Calculated properties

Al2PAs (P-4m2), on the lattice of Ga2PAs / GGA-PBE / elastic tensor component C<sub>33</sub> 112.2 GPa / elastic tensor component C<sub>44</sub> 56.15 GPa / Hill-averaged Poisson ratio 0.241 / polycrystalline P-wave velocity 6.626 km s⁻¹ / aggregate shear-wave velocity V<sub>S</sub> 3.871 km s⁻¹ / Debye temperature derived from elastic moduli 453.1 K
calcite CaCO<sub>3</sub>, +0.8% biaxial strain parallel to (0001) / HSE06@PBE / calculated minimum direct band gap 7.414 eV
HgCdSSe (P3m1), uniaxial [11-20] strain of -1.5% / PET-OMat-S (machine-learned potential) / wavenumber of the lowest-lying optical phonon at the Brillouin zone centre (negative if imaginary) 31.61 cm-1
TlMgCa<sub>6</sub> (R-3m), +1.5% biaxial strain parallel to (0001) / r²SCAN / strain component in the direction normal to (0001) -0.310 %
defect chalcopyrite Ga<sub>2</sub>ZnSe<sub>4</sub> / HSE06@PBE / calculated band-gap energy 2.21 eV [measured: band gap = 2.2 eV (defect chalcopyrite, 298 K, approximate)]
alpha-Si<sub>3</sub>N<sub>4</sub>, biaxially strained by +1% in the (0001) plane, cell otherwise fixed / GFN1-xTB (tight binding) / calculated minimum direct band gap 5.019 eV [measured: unstrained Si3N4 (P31c): optical gap = 5.6 eV (powder, diffuse reflectance edge)]
In<sub>4</sub>Te<sub>2</sub>SeS (P3m1) / PBE+D3(BJ) / volume per atom 31.4 Å3/atom
double perovskite NbInBa<sub>2</sub>O<sub>6</sub> / PET-MAD-S 1.6 (machine-learned potential) / volume per atom 14.3 Å3/atom
Sr2TiNbO6 (P4/mmm) / SevenNet-0 (machine-learned potential) / elastic tensor component C<sub>44</sub> 67.23 GPa / Hill-averaged Poisson ratio 0.293 / polycrystalline P-wave velocity 7.175 km s⁻¹ / aggregate shear-wave velocity V<sub>S</sub> 3.879 km s⁻¹ / Debye temperature derived from elastic moduli 547.9 K
GaSbO<sub>4</sub> (P3<sub>1</sub>21) / MACE-MPA-0 (machine-learned potential) / B<sub>0</sub> 25 GPa
Zr<sub>2</sub>CO (Fd-3m) / GGA-PBE / volume per atom 12.7 Å3/atom
GaAlAsSb (P3m1) / SevenNet-0+D3(BJ) (machine-learned potential) / elastic tensor component C<sub>44</sub> 15.46 GPa / Hill-averaged Poisson ratio 0.344 / hardness (Vickers, empirical estimate) 2.952 GPa / polycrystalline P-wave velocity 4.161 km s⁻¹ / aggregate shear-wave velocity V<sub>S</sub> 2.030 km s⁻¹ / Debye temperature derived from elastic moduli 230.1 K
LaSmSb<sub>2</sub>Te<sub>2</sub> (P4mm) / GGA-PBE / magnetic moment 0.87 Bohr magnetons per atom
InAg<sub>2</sub>Au (Fm-3m) / MACE-MPA-0 (machine-learned potential) (remark: without LO-TO splitting) / top zone-centre optical mode 131 cm-1
SiGe<sub>9</sub> (Imm2) / GGA-PBEsol / formation enthalpy 0.01 eV/atom
Zr<sub>2</sub>HfGeO<sub>8</sub> (P2/m) / GGA-PBEsol / ⟨d<sub>NN</sub>⟩ (Ge site, 8-fold coordination) 2.136 Å
MgAl2S4 (Fd-3m) / GGA-PBE / static dielectric constant ε<sub>0</sub> 10.7
WSi<sub>2</sub> (Fm-3m) / GGA-PBE (remark: doubtful: it includes the strain energy of another functional's geometry) / formation enthalpy 0.53 eV/atom [measured: WSi2 (I4/mmm): formation enthalpy = -22.2 kcal/mol (298 K)]
VTaO4 (P-4m2) / GGA-PBE / formation enthalpy -2.43 eV/atom
2H-SnS2 (P-3m1), +2% biaxial strain in the (0001) plane / PBEsol+D3(BJ) / calculated band-gap energy 0.54 eV [measured: SnS2 (P-3m1): band gap = 2.2 eV (n-type)]
SiC (Imm2) / GGA-PBEsol / volume per atom 10.6 Å3/atom [measured: SiC (R3m): volume = 10.36 Å³/atom (diffraction)]
ZnCdSe<sub>2</sub> (R3m) / PBE+D4 / volume per atom 25.8 Å3/atom
CaSnO3 (R3m) / PBE0@PBE / calculated minimum direct band gap 5.269 eV
LiBiZr2Se6 (Pmm2), at 1 GPa / LDA (remark: doubtful: the gap is so narrow that the bands may be inverted) / hole effective mass (harmonic mean over directions) 0.596 mₑ